Computed values

- C18H12N4 [P-1, triclinic], +1.5% biaxial strain in the (001) plane: BLYP+D3(BJ) calculated direct gap E_g,dir 1.674 eV
- Cu2NbVO6 [R3], -1.5% uniaxial strain along [0001]: rev-vdW-DF2 calculated direct gap E_g,dir 0.806 eV
- C10H4Cl2N2S [P-1, triclinic]: rVV10 calculated direct gap E_g,dir 1.435 eV
- ordered AlTe0.5Se0.5 [P-3m1, trigonal]: HSE12s calculated direct gap E_g,dir 2.210 eV
- O8Pb2Zr3 [C2/m, monoclinic]: MN12-SX calculated direct gap E_g,dir 4.740 eV
- In2AlPAs2 [Pm], on the lattice of In2GaPAs2: DFT-LDA calculated direct gap E_g,dir 0.231 eV
- C6ClI2N3O6 [C2]: HISS+SOC calculated direct gap E_g,dir 3.416 eV
- C10H12N2O8S2 [P-1, triclinic]: r2SCAN+D3(BJ) calculated direct gap E_g,dir 3.852 eV
- Al3As3GaN [P3m1, trigonal]: M06 calculated direct gap E_g,dir 0.864 eV
- gamma-O2Te, +2% uniaxial strain along [001]: rVV10 calculated direct gap E_g,dir 2.968 eV; vs experiment: unstrained O2Te (alpha-O2Te (paratellurite), P41212): smallest direct gap = 3.79 eV (powder, diffuse reflectance spectroscopy)
- Ge2ZnO3 [P21/m]: hybrid DFT (HSE06) calculated direct gap E_g,dir 1.637 eV, hole effective mass (harmonic mean over directions) 0.874 m_0
- CH8N4O4S [P-1, triclinic], at 1.5 GPa: DD-r2SCANH calculated direct gap E_g,dir 9.427 eV
- Ca2SnO4 [Pbam], +1.5% biaxial strain in the (010) plane: HSEsol calculated direct gap E_g,dir 4.314 eV; vs experiment: unstrained Ca2SnO4 (Pbam): band gap = 5.05 eV
- Pb2CdSSe2 [I4mm], +1.6% biaxial strain in the (001) plane: rMS-RPBEl calculated direct gap E_g,dir 1.091 eV
- corundum-type In2O3 [R-3c, rhombohedral], +2.25% shear strain between [0001] and [1-100]: r2SCAN0 calculated direct gap E_g,dir 3.872 eV; vs experiment: In2O3 (Ia-3): optical gap = 3.75 eV (direct, undoped)
- Mg2PbSe2Te [Immm, orthorhombic]: hybrid DFT (HSE06) calculated direct gap E_g,dir 1.860 eV